Computed values

Q: What does evGW0@r2SCAN give for HgGa2S2Se2 in C2 (at 1 GPa)?
A: The calculated smallest direct gap is 2.496 eV.

Q: What does LDA give for Sr6AgN in C2/m (remark: without LO-TO splitting)?
A: The top optical phonon is 304 cm⁻¹.

Measurements on unstrained Pt3In (Cu3Au type, Pm-3m) find a band gap of 0 eV (a metal, no gap).
Q: What does HSE06 give for Cu3Au-type Pt3In (uniaxially strained by +1.5% along [111])?
A: The calculated band gap is 0.00 eV.

Q: What does PET-OMat-S (machine-learned potential) give for TiMoNbC3 in No. 5?
A: The volume is 10.7 Å³ per atom.

Task: estimate the rSCAN result for AgSn2 in No. 225 (using the CuSn2 cell parameters) (remark: doubtful).
Answer: density of states within about 0.2 eV of the Fermi level 0.407 states/eV per atom and mean Fermi velocity 11.99 10⁵ m/s

Task: estimate the HSE06 result for Sr2HgO3 in No. 166 (using the Ba2HgO3 cell parameters).
Answer: calculated smallest direct gap 3.241 eV

Experiment gives PbTe (rock salt, Fm-3m) a band gap of 0.19 eV (4 K, earlier experiment).
Q: What does PBEsol give for PbTe in No. 194?
A: The calculated band gap is 0.00 eV.

Task: estimate the LDA result for Ti6InSn in No. 187.
Answer: volume 16.9 Å³ per atom